formula & symmetry & case & experimental value & functional & remark & volume [Å³ per atom] \\
\hline
Ba2PdO3 & Immm, orthorhombic & (001) biaxial strain, ε = +1.5% & unstrained Ba2PdO3 (Immm): volume = 17.39 Å³/atom (diffraction) & r²SCAN & - & 17.9 \\
InGaAs2 & P3m1 & +3% biaxial strain in the (11-20) plane & - & PET-MAD-S 1.6 (machine-learned potential) & - & 26.7 \\
SnSi7C8 & P3m1 & +2.4% biaxial strain in the (0001) plane & - & r²SCAN & - & 11.5 \\
Ga2ScB3N6 & P3m1, trigonal & - & - & PET-MAD-S 1.6 (machine-learned potential) & - & 9.1 \\
CdHgSSe & R3m, rhombohedral & -1% strain applied along the [0001] axis & - & MACE-MPA-0 (machine-learned potential) & - & 28.5 \\
Sr2ZrGeO6 & Fm-3m, cubic & pressurized to 5 GPa & - & MACE-MPA-0 (machine-learned potential) & - & 12.5 \\
ReO3-type WO3 & - & - & WO3 (P21/c): volume = 13.24 Å³/atom (diffraction) & rSCAN & - & 13.8 \\
ordered In0.5Ga0.5Sb & P3m1, trigonal & - & - & PBE & - & 33.7 \\
ordered TiGe0.25Si1.75 & C2, monoclinic & +2% strain applied along the [001] axis & - & PET-OMat-S (machine-learned potential) & - & 14.6 \\
Li2BaTa2O7 & I4/mmm & - & - & PET-OMat-S (machine-learned potential) & - & 12.5 \\
ordered InAs0.5Sb0.5 & P4mm, tetragonal & starting from the P4mm structure & - & SevenNet-l3i5 (machine-learned potential) & - & 27.4 \\
HfN & P63mc & - & HfN (Fm-3m): volume = 11.53 Å³/atom (diffraction) & PBE & - & 14.8 \\
CsCl-type AlRu & - & - & volume = 13.39 Å³/atom (diffraction) & SCAN & - & 13.0 \\
CaZnCd2F8 & Immm, orthorhombic & - & - & PET-OMat-S (machine-learned potential) & - & 15.2 \\
pyrite-type SnO2 & Pa-3 & - & SnO2 (P42/mnm): volume = 11.92 Å³/atom (diffraction) & MACE-MPA-0 (machine-learned potential) & - & 11.4 \\
Cs2Ni2Cl3I3 & Cm & -0.5% uniaxial strain along [001] & - & CHGNet 0.3.0+D3(BJ) (machine-learned potential) & doubtful & 31.4 \\
SiC & Amm2, orthorhombic & - & SiC (R3m): volume = 10.35 Å³/atom (diffraction) & GFN1-xTB (tight binding) & - & 11.4 \\
Ti6BSnSi & P-6, hexagonal & - & - & BLYP & - & 16.5 \\
TiO2 & P41212 & at 4.5 GPa & TiO2 (P42/mnm) at ambient pressure: volume = 10.41 Å³/atom (diffraction) & PBE & - & 14.7 \\
Sr2TiMnO6 & P4/mmm, tetragonal & -1% strain applied along the [100] axis & - & PBEsol & not the ground state & 11.4 \\
BaSrHf2O6 & Amm2 & +2% biaxial strain in the (001) plane & - & SevenNet-0 (machine-learned potential) & - & 14.9 \\
Ni4MgGe & P-6m2, hexagonal & - & - & PET-OMat-S (machine-learned potential) & - & 12.1 \\
Cu2In2S3Se & C2, monoclinic & -0.5% strain applied along the [010] axis & - & r²SCAN & - & 22.0 \\
CsNO & Amm2, orthorhombic & - & - & r²SCAN & - & 21.0 \\